PBE predicts that the (010) surface of marcasite FeS2 in Pnnm (13.5 Å film) (remark: doubtful) has an electron affinity (EA) of 4.71 eV.
PBEsol predicts that the 4H-SiC (10-10) surface (10.7 Å slab, dangling bonds saturated with H) has an electron affinity (EA) of 2.53 eV.
revPBE predicts that the (110) surface of rutile HfO2 in P42/mnm (13.8 Å film) (remark: doubtful: it includes the strain energy of another functional's geometry) has a surface energy γ of 0.78 J m⁻².
PBE predicts that the (100) surface of ZrTiSi2 in Pmn21 (5.6 Å film) has a surface energy γ of 1.81 J m⁻².
SCAN predicts that a P dopant on a C site in TiTaC$_{2}$ in R-3m (substitution level 1/14) has a near-Fermi-level density of states (DOS, window half-width ≈ 0.4 eV) of 0.301 states/eV per atom.
PBE+D3 gives the K$_{3}$Cl$_{2}$Br (001) surface in Immm (6.9 Å slab) an electron affinity (EA) of 1.56 eV.
PBEsol predicts that Ta3N5 in Cmcm has a computed electronic band gap of 1.14 eV.
PBE predicts that the (001) surface of thenardite (Na2SO4) in Fddd (15.4 Å film) has an ionization potential of 6.99 eV.
PW91 predicts that a (001) slab of Nb (t ≈ 10 Å, outermost Nb atoms replaced with Ta) has a near-Fermi-level density of states (DOS, window half-width ≈ 0.2 eV) of 0.881 states/eV per atom.
PBE gives a 2D sheet of 2H-TaS$_{2}$ (2 ML) a work function of 5.98 eV. Experimentally, TaS2 (P63/mmc) has a work function of 5.6 eV.
HSE06 gives FeSi-type RuSi (remark: doubtful: the step to a band edge, which was taken from another method's bands, may not hold here) a computed lowest direct band-gap energy E$_{dir}$ of 0.745 eV. When it is measured, the band gap is 0.31 eV (activated resistivity).
PBE gives a Sb dopant on a Te site in CoNiTe$_{2}$ in P-3m1 (16.7% Sb-doped) a cell parameter a of 3.991 Å, a lattice parameter c of 5.259 Å, an avg. dopant–NN distance (6 neighbors) of 2.639 Å and a relative change in volume per atom of -0.987 %.
r2SCAN+rVV10 gives an Ag dopant on a Pb site in β-PbO (substitution level 1/16) a substitution energy E$_{sub}$ of 3.27 eV.
LDA predicts that NbMoS$_{4}$ in P-6m2 (remark: doubtful: the average over energy may be far from the value at the Fermi level itself, and can even change the other way) has a near-Fermi-level density of states (DOS, window half-width ≈ 0.4 eV) of 0.370 states/eV per atom.
PBEsol predicts that the (001) surface of TiSe in Pnma (6.2 Å film) has a near-Fermi-level density of states (DOS, window half-width ≈ 0.2 eV) of 0.963 states/eV per atom.
LDA predicts that the NiCu (110) surface in Pm-3m (7.9 Å slab) has a near-Fermi-level density of states (DOS, window half-width ≈ 0.2 eV) of 1.365 states/eV per atom, a spin polarisation near the Fermi level of -66.89 % and a largest local magnetic moment (spin contribution) of 0.371 μB.
HSE06 gives a 2D sheet of BN in P-6m2 (3 ML) an electron affinity (EA) of 0.79 eV. In the lab, BN (cubic, F-43m) shows an electron affinity of -0.3 eV.
r²SCAN predicts that ordered SnAs$_{0.5}$P$_{0.5}$ in P4/mmm has a near-Fermi-level density of states (DOS, window half-width ≈ 0.4 eV) of 0.331 states/eV per atom, a G$_{VRH}$ of 38.55 GPa, a Hill Young's modulus E$_{H}$ of 99.16 GPa, a ΔE$_{mix}$ vs. Fm-3m SnP and Fm-3m SnAs of 13.66 meV/atom, a polycrystalline Poisson's ratio ν (Hill average) of 0.286 and an aggregate compressional wave velocity V$_{P}$ of 4.519 km/s.
LDA predicts that a 2D sheet of Hf$_{3}$S$_{3}$Te$_{2}$Se in P31m (1 layer thick) (remark: doubtful: the gap is so narrow that the bands may be crossed or inverted) has a computed lowest direct band-gap energy E$_{dir}$ of 0.820 eV.
vdW-DF-cx gives the PtCo$_{2}$Si$_{6}$ (001) surface in Immm (5.8 Å slab) (remark: doubtful: it includes the strain energy of another functional's geometry) a surface energy γ of 2.08 J m⁻².
PBE predicts that a (010) slab of PtNiGe$_{2}$ (thickness ≈ 11 Å, indices referred to the ordered cell) has a near-Fermi-level density of states (DOS, window half-width ≈ 0.2 eV) of 0.376 states/eV per atom.
PBEsol gives Zr$_{3}$Si$_{3}$N$_{8}$ in R3 an atomic volume of 11.7 Å3/atom.
PBEsol predicts that a neutral missing Al atom in In$_{3}$GaAl$_{2}$Sb$_{6}$ in P-4m2 (cell size N$_{atoms}$ = 24) (remark: doubtful) has a total spin magnetic moment of the cell of 0.003 μB and a largest local magnetic moment (spin contribution) of 0.000 μB.
PBEsol gives the delta-WN (11-20) surface (8.5 Å slab) a mean nearest-neighbor separation of 2.123 Å, a film thickness (nucleus to nucleus) of 6.980 Å and a closest atom–atom distance of 2.086 Å.
PBEsol predicts that the Pt2Mo-type VNi$_{2}$ (001) surface (11.3 Å slab) has a mean nearest-neighbor separation of 2.472 Å, a film thickness (nucleus to nucleus) of 9.903 Å and a closest atom–atom distance of 2.469 Å.
PBE predicts that Ta$_{6}$C$_{2}$N in P312 has a cell parameter a of 5.379 Å, a lattice parameter c of 4.944 Å, a crystal density of 15.06 g/cm^3, a mean nearest-neighbor separation of 2.176 Å and a closest atom–atom distance of 2.174 Å.
optB88-vdW gives In$_{2}$GaSe$_{4}$ in P3m1 a formation enthalpy of -0.52 eV atom⁻¹.
PBE0@PBE gives a 2D sheet of In$_{4}$Ga$_{2}$SeS$_{5}$ (remark: doubtful) an electron affinity (EA) of 3.84 eV.
r²SCAN predicts that the half-Heusler YPtSb (110) surface (9.2 Å slab) has a computed electronic band gap of 0.00 eV. Experimentally, bulk YPtSb (F-43m) has a band gap of 0.16 eV (high-temperature resistivity).
PBE+SOC gives Nb$_{2}$GeSe in Imm2 a computed electronic band gap of 0.00 eV.
MACE-MPA-0 (machine-learned potential) predicts that the (110) surface of NbNO in I41md (7.0 Å film) has a surface energy γ of 1.24 J m⁻².
PBEsol gives the Se$_{2}$SiO$_{6}$ (010) surface in P2$_{1}$/c (6.5 Å slab) (remark: doubtful: it includes the strain energy of another functional's geometry) a surface energy γ of 1.11 J m⁻².